Nb2Mo3N5 (space group No. 187), C(N) (site 3 of 3), site fraction 1/20 by r2SCAN meta-GGA → lattice constant a 2.907 Å, lattice constant c 14.21 Å, mean distance from the doped site to its 6 nearest neighbours 2.174 Å, change in volume per atom 0.090 %
Ba3RuFe2O9 (space group No. 164) by r²SCAN+SOC → magnetic moment 0.8 μB/atom
EuPtGe (space group P213), (001) surface, 9.7 Å film by HSE06 hybrid DFT → theoretical band gap 0.0 eV [experiment: bulk EuPtGe (P213): band gap = 0 eV (metallic, no gap)]
Co5Ni3Ag2 (space group P3m1) by r2SCAN meta-GGA → density of states within about 0.4 eV of the Fermi level 0.749 states/eV per atom, spin polarisation near the Fermi level -63.42 %, largest spin moment on one atom 1.956 μB
Cs3Rb2I5 (space group No. 12) by HSE06 hybrid DFT → shortest distance between two atoms 3.757 Å
TiNb2Ge6 (space group No. 21) by PET-OMat-S (machine-learned potential) → bulk modulus 131 GPa
Hf4InN3 (space group No. 194), H(i)^{0}, 48 atoms per supercell by GGA-PBEsol (remark: doubtful) → density of states within about 0.4 eV of the Fermi level 0.254 states/eV per atom
Ba2Fe2OSe2F2 (space group No. 139), (1 0 0) face, 4.1-Å-thick slab by GGA-PBEsol → largest spin moment on one atom 3.199 μB
Au2GaTe3 (space group No. 9) by HSE06 hybrid DFT (remark: doubtful: it includes the strain energy of another functional's geometry) → formation energy -0.2 eV/atom
MoRu2Ni (space group No. 123), Mo(Ni)^{0}, vs. pure elements, 32 atoms/cell by mBEEF (remark: doubtful: it includes the strain energy of another functional's geometry) → formation energy 0.7 eV
Ag2HgGeSe3Te (space group No. 8) by DFT-LDA (remark: doubtful: it includes the strain energy of another functional's geometry) → formation energy -0.1 eV/atom
HfRuPtSi2 (space group I-4m2) by PET-OMat-S (machine-learned potential) → shear modulus (Hill average) 83.73 GPa, Young's modulus (Hill average) 220.1 GPa, elastic constant C11 291.0 GPa, elastic constant C12 174.6 GPa, elastic constant C13 123.2 GPa, elastic constant C33 352.8 GPa
BaSr (space group Fd-3m), (311) surface, 11.5 Å film by MACE-MPA-0 (machine-learned potential) → surface energy 0.3 J/m2
YPd9In2 (space group No. 123), V(Pd)^{0} (site 2 of 4), 24 atoms per supercell by HSE06 hybrid DFT → density of states within about 0.4 eV of the Fermi level 0.365 states/eV per atom
BaZn2Al (space group No. 166), Zn(Al)^{0}, 32 atoms per supercell by r2SCAN meta-GGA → mean outward shift of the defect site's first shell of neighbours -0.046 Å, largest shift of a host atom 0.072 Å
Cd2SeTe (space group Pmn21), (110) surface, 8.0 Å film by GGA-PBEsol → theoretical band gap 1.1 eV